First-principles data

MnCoAs₂P₂ [P2, monoclinic], (2,2) superlattice by SevenNet-0 (machine-learned potential) (remark: doubtful: it relaxed to a cell whose proportions differ from the given one's by over 8%) => formation energy from the elements -0.45 eV atom⁻¹
GaInO₃ [Cm, monoclinic] by LAK (remark: doubtful: it includes the strain energy of another functional's geometry) => formation energy from the elements -2.01 eV atom⁻¹
indium monotelluride (InTe), 2D slab, parallel-stacked bilayer, Te on top of Te by PBE+D3(BJ) => conduction band minimum below the vacuum level 3.97 eV
SnPbCSi [Pm, monoclinic], (4,4) superlattice by PET-OMAD-S (machine-learned potential) => cell volume per atom 22.3 Å^3/atom
Ti₂AgLi [P4mm, tetragonal] by MACE-MPA-0 (machine-learned potential) => isotropic shear modulus μ (Hill approximation) 26.52 GPa, Young's modulus (Voigt–Reuss–Hill average) 69.05 GPa, elastic stiffness c11 150.9 GPa, elastic stiffness c12 22.43 GPa, elastic stiffness c13 41.46 GPa, elastic stiffness c33 56.78 GPa
indium monoselenide (InSe), 2D slab by r²SCAN+D3(BJ) => computed energy band gap 2.06 eV
NaLiBi₂Te₄ [Pmma, orthorhombic], (2,2) superlattice by r2SCAN (remark: doubtful: differences from other cells or methods may come from unequal k-meshes, smearings or other settings) => formation energy from the elements -0.57 eV atom⁻¹
Ti4GaSn [P-6m2], 1 + 1 superlattice by PBEsol => mass density 6.301 g/cm^3, mean NN distance 2.669 Å, a-axis lattice constant 4.594 Å, unit-cell edge length c 5.478 Å, mean Sn–neighbor distance (11 nearest neighbors) 2.854 Å, mean Ga–neighbor distance (11 nearest neighbors) 2.845 Å
HfZrCl₈ [P1̄, triclinic], (2,2) superlattice by r²SCAN+D3(BJ) => mean Hf–neighbor distance (6 nearest neighbors) 2.468 Å
Sb₃AlAs₂P₂ [Pmm2, orthorhombic], (1,1) superlattice by PBE => computed energy band gap 0.00 eV
Na₆BiP [P6̄m2, hexagonal], (1,1) superlattice by PET-OMat-S (machine-learned potential) => formation energy from the elements -0.33 eV atom⁻¹
PtSSe, 2D slab, bilayer, one layer rotated by 180°, Se directly above S by PBE+D3(BJ) => bilayer binding energy 0.275 J/m^2
vanadium (V) [Im3̄m, cubic] by PET-MAD-S 1.6 (machine-learned potential) => cell volume per atom 13.5 Å^3/atom [lab value: volume = 13.86 Å³/atom (diffraction)]
Sc2In2AlGaN6 [Cm], 1 + 1 superlattice by PBE (remark: doubtful) => hole effective mass (harmonic mean over directions) 2.071 m0
BaSrTiSnO₆ [P4/mmm, tetragonal], (2,2) superlattice by PBEsol => mass density 6.245 g/cm^3, mean NN distance 2.144 Å, a-axis lattice constant 4.023 Å, unit-cell edge length c 16.02 Å, mean Ba–neighbor distance (12 nearest neighbors) 2.864 Å, mean Sr–neighbor distance (12 nearest neighbors) 2.818 Å
Pd₄SiGe₃ [Pm, monoclinic] by WC => density of states N(E) averaged over approximately E_F ± 0.4 eV 0.282 states/eV per atom
HfSn₃Se₄S₄ [Cm, monoclinic], (2,2) superlattice by PBE+D3(BJ) => mass density 5.641 g/cm^3, mean NN distance 2.608 Å, a-axis lattice constant 24.59 Å, unit cell dimension b 3.721 Å, unit-cell edge length c 6.516 Å, conventional unit cell angle β 104.9 °
WSSe, 2D slab, parallel-stacked bilayer, S on top of Se by PBE (remark: doubtful) => ionization energy 4.26 eV
ScInAlN₃ [Imm2, orthorhombic] by PET-MAD-S 1.6+D3(BJ) (machine-learned potential) => formation energy from the elements -1.17 eV atom⁻¹
magnesium germanium arsenide (MgGeAs₂) [I4̄2d, tetragonal] by r2SCAN => computed energy band gap 1.19 eV
LiSc [P4/nmm, tetragonal], (4,4) superlattice by r2SCAN => density of states N(E) averaged over approximately E_F ± 0.4 eV 1.140 states/eV per atom
TaNbCN [Pmm2, orthorhombic], (4,4) superlattice by PBE => density of states N(E) averaged over approximately E_F ± 0.4 eV 0.528 states/eV per atom
SnGeSeS [Pm] by r²SCAN+rVV10 => mass density 5.193 g/cm^3, mean NN distance 2.560 Å, a-axis lattice constant 4.532 Å, unit cell dimension b 3.873 Å, unit-cell edge length c 11.02 Å, conventional unit cell angle β 90.14 °
niobium monocarbide (NbC) [P6̄m2, hexagonal] by WC => density of states N(E) averaged over approximately E_F ± 0.4 eV 0.747 states/eV per atom
In₂MnNi [P4/mmm, tetragonal] by PBE+D2 => density of states N(E) averaged over approximately E_F ± 0.4 eV 0.578 states/eV per atom, spin polarization near E_F -20.26 %, maximum local spin moment 3.349 μ_B
BaSrCl₄ [P4/mmm, tetragonal], (1,1) superlattice by LDA => isotropic shear modulus μ (Hill approximation) 14.67 GPa, Young's modulus (Voigt–Reuss–Hill average) 39.52 GPa, Poisson's ratio ν_H in the Hill approximation 0.347, v_L (polycrystal) 4.185 km s⁻¹, transverse sound velocity v_t of the polycrystalline aggregate 2.026 km s⁻¹, Debye temperature from elastic constants 222.2 K
InBAl₂Sb₂AsP [Pm, monoclinic], (2,2) superlattice by MACE-MPA-0 (machine-learned potential) => cell volume per atom 24.2 Å^3/atom
CoRh [P4/mmm, tetragonal], (1,1) superlattice by PBEsol (remark: doubtful: it includes the strain energy of another functional's geometry) => formation energy from the elements 0.10 eV atom⁻¹
Li₂Cu₂TiS₄ [Cm, monoclinic], (2,2) superlattice by PBE (remark: doubtful) => hole effective mass (harmonic mean over directions) 1.863 m0
Pt₂GeSi [Pmc2₁, orthorhombic] by PBE => computed energy band gap 0.00 eV
cobalt iodide (CoI₂), 2D slab, parallel-stacked bilayer, I on top of I by HSE06 => maximum local spin moment 1.356 μ_B
Zr₂SiGeO₈ [I4̄, tetragonal] by PBE (remark: doubtful) => average electron effective mass 1.56 m0